Calculated properties

## La2 O9 Tm4 [R-3]
DFT (r2SCAN) results
remark: 4f moments left out
magnetic moment per atom: 0.00 Bohr magnetons per atom

## Co1 P1 Ru1 [F-43m]
DFT (r2SCAN) results
bulk modulus: 222 GPa

## sodium hexachloropalladate(IV) [P2_1/c]
r2SCAN+rVV10 results
calculated minimum direct band gap: 1.78 eV

## Rh2 Si2 Tb1 [I4/mmm]
DFT-PBE results
average volume per atom: 16.5 Å³ per atom
lab value: volume 16.22 Å³/atom (diffraction)

## barium fluoride [P2_1/m]
hybrid DFT (HSE06) results
enthalpy of formation: -3.98 eV/atom
lab value: BaF2 (Fm-3m): formation enthalpy -286.9 kcal/mol (single crystal, 298 K)

## Cr1 Gd3 O5 Te1 [P4mm]
r2SCAN+U results
enthalpy of formation: -2.94 eV/atom

## Fe3 Na2 O6 [P-1]
DFT (r2SCAN) results
enthalpy of formation: -1.65 eV/atom

## Ir15 Mo4 U1 [R-3m], compare: mixture
DFT-PBEsol results
V0 (PBEsol): 14.58 Å³ per atom
E_form at the PBEsol level: -0.362 eV/atom

## Na2Ca2(CO3)3 [Amm2]
PBE0 results
calculated energy band gap: 7.35 eV
lab value: optical gap 6.05 eV (powder, UV cutoff edge in diffuse reflectance)

## Br2 Cl2 Re1 [Fdd2], transition: Néel
r2SCAN+rVV10 fit to orders, mean field results
T_N^MF (total-energy mapping): 133 K

## HT-clinoenstatite magnesium metasilicate
DFT-PBE results
average volume per atom: 10.5 Å³ per atom
lab value: MgSiO3 (Pbca): volume 10.42 Å³/atom (diffraction)

## B1 Mn1 N1 Ti1 [Cmcm]
DFT (r2SCAN) results
site magnetic moment (max.): 1.76 μB
magnetisation μ0M: 0.00 T
spin polarization ratio at the Fermi energy (absolute value): 0.0 %
FM stabilisation energy against the most favourable competing order: -88 meV per magnetic atom